{"compound": "rhombohedral NbIn", "space_group": "#166", "method": "LDA", "density of electronic states g(E) within roughly 0.4 eV on either side of the Fermi level [states/eV per atom]": 0.752}
{"compound": "TaNb3Ni4", "space_group": "I4mm", "method": "GGA-PBEsol", "ΔEf [eV/atom]": -0.18}
{"compound": "trigonal TiMoS2Se2", "space_group": "#156", "method": "r2SCAN+rVV10", "ΔEf [eV/atom]": -1.09}
{"compound": "monoclinic ordered Zr2Te0.25Se0.5S0.25", "space_group": "#8", "system": "(1,1) superlattice", "method": "SevenNet-0 (machine-learned potential)", "volume [Å³ per atom]": 22.2}
{"compound": "wurtzite gallium(III) arsenide", "space_group": "#186", "method": "r2SCAN-L", "volume [Å³ per atom]": 22.8, "measured": "GaAs (F-43m): volume 22.59 Å³/atom (diffraction)"}
{"compound": "tetragonal tin(IV) selenide", "space_group": "#122", "method": "r²SCAN", "volume [Å³ per atom]": 32.4, "measured": "SnSe2 (P-3m1): volume 25.64 Å³/atom (diffraction)"}
{"compound": "trigonal ordered Hf0.5Ti0.5Cl3", "space_group": "#162", "method": "HSE06+D3(BJ)", "remark": "doubtful", "net magnetic moment μ [μB per atom]": 0.00}
{"compound": "hexagonal Cu3Sn", "space_group": "#194", "method": "r²SCAN", "density of electronic states g(E) within roughly 0.4 eV on either side of the Fermi level [states/eV per atom]": 0.253}